- cesium rubidium lead bromide (CsRbPb2Br6) in P4/mmm: HSE06@PBE computed direct band gap 2.123 eV
- calcium fluoride (CaF2) in Pmc21, strained +2.25% in shear between [100] and [010]: DFT-PBE (remark: without LO-TO splitting) highest optical phonon frequency at Γ 391 cm^-1; vs lab value: unstrained CaF2 (fluorite, Fm-3m): highest zone-centre phonon 323 cm⁻¹ (single crystal, 300 K, Raman spectroscopy)
- wurtzite GaSb, biaxially strained by +2% in the (10-10) plane: PBEsol+D3(BJ) softest optical mode frequency at q = 0 (negative if unstable) 36.95 cm^-1
- inverse spinel FeGa2O4 in Imma: DFT (r2SCAN) computed Eg sampled on the k-grid (possibly larger than the full-zone gap, set to 0 when less than 0.1 eV) 0.00 eV